In experiments on FeAlO3 (Pna21), the volume is 9.82 Å³/atom (30 K, diffraction). We ran mBEEF on orthorhombic FeAlO3 (space group #38) (remark: not the ground state; doubtful) and found that its volume is 11 Å³/atom.
We ran SevenNet-l3i5 (machine-learned potential) on rhombohedral V2TiC2 (space group #166) and found that its volume is 11 Å³/atom.
We ran LDA on Li6BiSb (space group P4/mmm) and found that its volume is 17 Å³/atom.
We ran LDA on rhombohedral Ge3SbGaTe6 (space group #160) and found that its volume is 27 Å³/atom.
We ran r2SCAN on monoclinic Ti2N2O (space group #12) and found that its volume is 11 Å³/atom.
As measured, unstrained BaSe3 (P-421m) has a volume of 28.15 Å³/atom (diffraction). When tetragonal BaSe3 (space group #113) (+1.2% uniaxial strain along [100]) is calculated with r2SCAN, the volume is 29 Å³/atom.
We ran r2SCAN on trigonal Al3Cu3SeS5 (space group #157) and found that its volume is 19 Å³/atom.
When trigonal GaInPSb (space group #156) is calculated with HISS, the volume is 27 Å³/atom.
We ran LDA on trigonal InZnCsCl6 (space group #149) and found that its volume is 30 Å³/atom.
We ran PBEsol on orthorhombic Rh2Mo (space group #71) and found that its volume is 14 Å³/atom.
We ran HSE06 on orthorhombic Ga2In2NSb3 (space group #25) and found that its volume is 26 Å³/atom.
When Al2NiSi (space group P63/mmc) is calculated with LDA, the volume is 14 Å³/atom.
When W2IrNi (space group P4/mmm) is calculated with PBEsol, the volume is 14 Å³/atom.
In the lab, PtMn3N (Pm-3m) shows a volume of 12.53 Å³/atom (diffraction). We ran SevenNet-0 (machine-learned potential) on tetragonal PtMn3N (space group #115) (remark: doubtful) and found that its volume is 12 Å³/atom.
When orthorhombic Nb2TiB4 (space group #71) is calculated with r2SCAN, the volume is 10 Å³/atom.
When cubic AlRh2Cd (space group #225) is calculated with mBEEF, the volume is 15 Å³/atom.